DFT results

r2SCAN run on lead magnesium molybdenum oxide (PbMg3Mo6O16) (space group R-3m) finished: theoretical band gap = 1.61 eV
r2SCAN run on BaUSiO6(112) surface (space group P4_2/m), on: anion finished: H adsorption energy at an anion site = -1.20 eV
r2SCAN run on lithium yttrium nitride (Li3YN2) (space group P-3m1) finished: enthalpy of formation = -0.90 eV/atom
r2SCAN run on L21 Ni2HfGa finished: atomic volume = 13.6 Å3/atom; vs measured: volume 13.81 Å³/atom (diffraction)
r2SCAN run on LuHf2Pt3Sn2Bi (space group I-4m2), (110) surface finished: work function φ = 3.84 eV
HSE06 run on Cu2MgBeAl2Te4Se2 (space group P2) finished: theoretical band gap = 2.01 eV
band alignment (HSE06, as a correction to r2SCAN+rVV10) run on gallium chloride(100) surface (space group P2_1/c) (remark: about 0.5 eV more on a face of like energy) finished: VBO for holes coming from GaAs (HSE06, most stable face) = 3.24 eV
r2SCAN+rVV10 run on OsSbSe (space group P2_1/c) finished: theoretical minimum direct energy gap = 1.27 eV